Ni14RhGa (Amm2) / r²SCAN / E_form: -0.04 eV/atom
SnZnNiCo (F-43m) / r²SCAN / E_form: -0.05 eV/atom
Ca3Mn2Ge3O12 (I41/a) / r²SCAN+U / slope of Eg versus pressure: 5.5 meV/GPa / calculated derivative of the band gap with respect to ln V: -0.74 eV / calculated volume deformation potential of the minimum direct band gap: -0.80 eV / normalized volume derivative of the magnetic moment, (V/M)(dM/dV): 0.19 / bulk modulus B: 135 GPa
C14H6K2O18Tb2 (P-1) / r²SCAN+rVV10 / effective electron mass in the a direction: 1.5 m₀
Sn4Ga4In3 (Amm2) / r²SCAN / electronic DOS at the Fermi energy: 0.44 per eV per atom
Cr2Ni9Sb (P4/mmm) / r²SCAN / Cr 3d orbital occupancy per atom: 5.1 / band center ε_3d − EF of occupied Cr states: -2.33 eV / Ni 3d orbital occupancy per atom: 8.9 / band center ε_3d − EF of occupied Ni states: -2.04 eV / Sb 5s orbital occupancy per atom: 1.6 / band center ε_5s − EF of occupied Sb states: -11.06 eV
MoTe4Br (P-1) / r²SCAN+rVV10 shifted to the HSE06 gap / zero-frequency electronic refractive index: 3.37 / electronic dielectric constant: 11.4 / RI at 589 nm: 4.27 / long-wavelength Δn: 0.488 / Δn(589 nm): 1.007 / direct optical absorption onset E_onset at 1 μm⁻¹: 1.40 eV
C6H11NO (C2/c) / r²SCAN+rVV10 / elastic constant C46: -1.2 GPa
Rh2Y3La2 (C2/m) / r²SCAN / volume: 28.3 Å³/atom
Al2FeCr3 (P4mm) / r²SCAN / E_form: -0.05 eV/atom
CaAsN (P21/m) / r²SCAN (remark: metallic, and in good metals electrons carry most of the heat) / B/G: 1.84 / longitudinal elastic wave velocity (vl): 5.46 km s⁻¹ / transverse acoustic velocity: 3.06 km s⁻¹ / mean acoustic wave velocity: 3.41 km s⁻¹ / Debye temperature: 385 K / lower limit of lattice thermal conductivity: 0.93 W/m-K
TiLi2OS2 (P21/c) / r²SCAN / calculated Eg: 2.57 eV
Ti2AuSn (I4/mmm) / r²SCAN / elastic constant C11: 191 GPa / elastic constant C12: 111 GPa / elastic constant C13: 86.6 GPa / elastic constant C33: 215 GPa / elastic constant C44: 84.5 GPa / elastic constant C66: 90.6 GPa
LiAu6In (P-6m2) / r²SCAN / Drude plasma energy ħΩ_p: 6.79 eV / rms band velocity at the Fermi level: 10.8 ×10⁵ m/s / figure of merit ρ0λ: 12.1 ×10⁻¹⁶ Ω m² / plasma frequency along the direction where it is lowest: 6.41 eV / maximum Drude plasma frequency: 7.50 eV / product of bulk resistivity and mean free path (ρ0λ) along the optimal axis: 10.6 ×10⁻¹⁶ Ω m²
La4MgTe7 (Cm) / r²SCAN+rVV10 / hole mass 2° off the ab-plane normal: 0.27 m₀ / hole effective mass at 2 degrees from the crystallographic a direction: 1.3 m₀ / mh* along b: 1.4 m₀
C7H8ClCuN3O2 (P-1) / r²SCAN+rVV10 / Cu 3d orbital occupancy per atom: 9.3 / occupied Cu 3d band center relative to the valence band maximum: -2.19 eV / C 2p orbital occupancy per atom: 2.5 / occupied C 2p band center relative to the valence band maximum: -5.59 eV / O 2p orbital occupancy per atom: 4.7 / occupied O 2p band center relative to the valence band maximum: -3.41 eV
BaMgIrAl2 (P4/mmm) / r²SCAN / magnetization: 0.061 T / P(EF): -16 %
Y4Co2Pd (Cm) / r²SCAN / mean net atomic charge of Y from Bader analysis: 1.38 e / mean net atomic charge of Co from Bader analysis: -1.80 e / mean net atomic charge of Pd from Bader analysis: -1.94 e
Rb2KAcCl6 (P21/c) / r²SCAN+rVV10 / E_form: -2.52 eV/atom
ZnCuPtMn (F-43m) / r²SCAN / Im ε_inter at ħω = 0.5 eV: 49 / Im ε_inter at ħω = 0.75 eV: 42 / Im ε_inter at ħω = 1 eV: 42 / Im ε_inter at ħω = 1.25 eV: 38 / Im ε_inter at ħω = 1.5 eV: 26 / Im ε_inter at ħω = 2 eV: 22
LiMnH3 (Pmmn) / r²SCAN / size of the Mn NMR quadrupolar coupling CQ: 21.6 MHz / highest pure quadrupole resonance frequency of manganese: 6.07 MHz
PdNi3Mg4 (R-3m) / r²SCAN (remark: metallic, and in good metals electrons carry most of the heat) / B/G: 2.05 / longitudinal elastic wave velocity (vl): 5.41 km s⁻¹ / transverse acoustic velocity: 2.94 km s⁻¹ / mean acoustic wave velocity: 3.28 km s⁻¹ / Debye temperature: 403 K / lower limit of lattice thermal conductivity: 1.1 W/m-K
PdMo4Ti5 (P4/mmm) / r²SCAN / hyperbolic bandwidth: 0.00 eV / average interband ε₂ between 800 and 2500 nm: 52
Ga2Zn2O5 (R3m) / r²SCAN+SOC / spin-orbit-induced spin splitting in the valence band: 0.00 meV / conduction-band spin splitting: 0.00 meV
Zn2NiTeO6 (C2/c) / r²SCAN+U / slope of Eg versus pressure: 31.7 meV/GPa / calculated derivative of the band gap with respect to ln V: -4.44 eV / calculated volume deformation potential of the minimum direct band gap: -5.02 eV / normalized volume derivative of the magnetic moment, (V/M)(dM/dV): -0.03 / bulk modulus B: 140 GPa
KCoS2O8 (C2/m) / r²SCAN+U / electric field gradient Vzz at K: -1.92 ×10²¹ V/m² / quadrupole asymmetry parameter for potassium: 0.18 / size of the K NMR quadrupolar coupling CQ: 2.79 MHz / highest pure quadrupole resonance frequency of potassium: 1.40 MHz / electric field gradient Vzz at Co: -18.5 ×10²¹ V/m² / quadrupole asymmetry parameter for cobalt: 0.65
Sr2CaWO6 (I4/m) / r²SCAN / bandgap (r2SCAN, SOC not included): 3.51 eV; vs experiment: Sr2CaWO6 (P21/c): optical gap = 3.6 eV (at room temperature, from the onset of optical absorption)
Ag3InGa3 (P63/mmc) / r²SCAN / E_form: 0.08 eV/atom
AlNb4GeC2 (P-6m2) / r²SCAN / Nb 4d orbital occupancy per atom: 4.1 / band center ε_4d − EF of occupied Nb states: -3.28 eV / Al 3p orbital occupancy per atom: 2.1 / band center ε_3p − EF of occupied Al states: -2.91 eV / Ge 4s orbital occupancy per atom: 1.3 / band center ε_4s − EF of occupied Ge states: -9.14 eV
PdNi3Ti2HfAs4 (Pm) / r²SCAN / Drude plasma energy ħΩ_p: 0.93 eV / rms band velocity at the Fermi level: 1.64 ×10⁵ m/s / figure of merit ρ0λ: 101 ×10⁻¹⁶ Ω m² / plasma frequency along the direction where it is lowest: 0.63 eV / maximum Drude plasma frequency: 1.13 eV / product of bulk resistivity and mean free path (ρ0λ) along the optimal axis: 64.3 ×10⁻¹⁶ Ω m²
Li2CaMoCl8 (P-1) / HSE / calculated Eg^dir: 1.74 eV
GaRh3La3 (Cmcm) / r²SCAN / Ga 4s orbital occupancy per atom: 1.2 / band center ε_4s − EF of occupied Ga states: -6.87 eV / Ga 4p orbital occupancy per atom: 1.9 / band center ε_4p − EF of occupied Ga states: -2.80 eV